DFT results

ReMnB (Pnma), no spin by DFT (PBE) → mean atomic volume 10.3 Å3/atom
strontium zinc molybdenum oxide (Sr2ZnMoO6) (#14) by r2SCAN+U → mean atomic volume 12.4 Å3/atom [experimental value: Sr2ZnMoO6 (I4/m): volume 12.46 Å³/atom (diffraction)]
KIr2Ge2 (P4/mmm) by DFT (r2SCAN) → mean atomic volume 20.2 Å3/atom
yttrium scandium silicide (YSc4Si3) (#162) by DFT (PBE) → mean atomic volume 20.9 Å3/atom
lithium manganese chromium chloride (LiMnCrCl6) (#146) by DFT (r2SCAN) → mean atomic volume 21.4 Å3/atom
Au-Be compound AuBe2 (#189) by DFT (r2SCAN) → mean atomic volume 11.2 Å3/atom
GeIrSe3 (#148) by vdW-DF3-opt2 → mean atomic volume 21.7 Å3/atom
ThI2F2 (R-3m) by r2SCAN+rVV10 → mean atomic volume 29.4 Å3/atom